compound	space group	case	functional	remark	result	observed
Bi3SbSe6	P21/m	-	AMSET (on r²SCAN's bands)	-	photodiode electron mobility μ_n 52.0 cm² V⁻¹ s⁻¹; hole drift mobility in the photodiode 9.2 cm² V⁻¹ s⁻¹	-
orthorhombic silver aluminate (AgAlO2)	Pna21, no. 33	-	HSE06	-	calculated E_g 2.37 eV	optical gap = 2.95 eV (at an unstated temperature, on a powder)
Hf4Fe2In5	Pbam	gap: HSE06, wavelength: 365, period: 100, width: 30, height: 150	Meep, on r²SCAN	-	WGP extinction ratio at 365 nm 33.1 dB; wire grid polarizer transmission (365 nm) 67 %	-
zinc-blende beryllium polonide	-	-	DD-r²SCANH with spin-orbit coupling	-	minimum direct energy gap less the fundamental gap with the dielectric-dependent hybrid DD-r²SCANH 0.34 eV	-
aluminate sodalite Al6Ca4O12S	-	-	r²SCAN+rVV10	-	shear modulus 30 GPa; Young's modulus E 82 GPa	-
Ce3VO6	R-3	-	r2SCAN	without scattering by electrons or spins	aa component of the lattice thermal conductivity tensor at 300 K (BTE with r2SCAN force constants) 5.66 W m-1 K-1; κ_lat,b (300 K, BTE, r2SCAN) 5.66 W m-1 K-1; lattice thermal conductivity along [001] at 300 K obtained by solving the BTE with r2SCAN force constants 4.20 W m-1 K-1; isotope-pure κ_ph at T = 300 K, averaged over directions (BTE, r2SCAN) 5.18 W m-1 K-1; LTC in the direction of easiest heat flow at 300 K from the phonon Boltzmann equation at the r2SCAN level 5.66 W m-1 K-1	-
tetragonal MnLaSi	P4/nmm, no. 129	-	r2SCAN	-	volume per atom 22.2 Å³ per atom	-
monoclinic V5TiC6	C2/m, no. 12	-	r2SCAN	-	plasma energy ħω_p (r2SCAN) 4.79 eV; ρ(300 K) for 8 nm × 8 nm wire from r2SCAN 52.9 uOhm cm; ρ_ph(77 K) from Ziman's formula with r2SCAN 4.25 uOhm cm; r2SCAN Drude scattering time τ at 300 K 4.7 fs; phonon-limited (1/ρ)(dρ/dT) at T = 300 K 0.424 % per K; ρ_max/ρ_min over crystal directions in r2SCAN 1.39	-
tetragonal IrTa8	I4/mmm, no. 139	-	r²SCAN+rVV10, for the best-conducting or the mean polarisation	above a zero of ε1 at 3.15 eV that is too damped to count	lowest plasmon energy (best-conducting or mean polarization) 22.61 eV	-
tetragonal Hf2Ba3O7	I4/mmm, no. 139	-	Boltzmann equation in r²SCAN	-	coherence fraction κ_C/(κ_P + κ_C) at 300 K from r2SCAN BTE calculations 9.10 %; highest-to-lowest directional ratio of lattice thermal conductivity κ_l at 300 K obtained by solving the BTE with r2SCAN force constants 1.89; lattice thermal conductivity along the least conductive direction at 300 K (BTE, r2SCAN) 2.67 W m-1 K-1; mean relative spectral width of the phonon modes at 300 K from Boltzmann transport theory at the r²SCAN level 2.76 %; r2SCAN BTE lattice thermal conductivity at 300 K, averaged over x, y and z 4.26 W m-1 K-1; average lattice thermal conductivity at 300 K for a grain size of 20 nm (r2SCAN) 2.37 W m-1 K-1	-
orthorhombic Ga4CaBaO8	Imm2, no. 44	-	r2SCAN	-	calculated density 4.96 g/cm^3; energy relative to competing phases -8 meV per atom; cohesion energy 5.16 eV per atom	-
tetragonal Pd5YAs	P4/mmm, no. 123	(112) surface	r2SCAN	-	specific surface energy 1.29 J m⁻²	-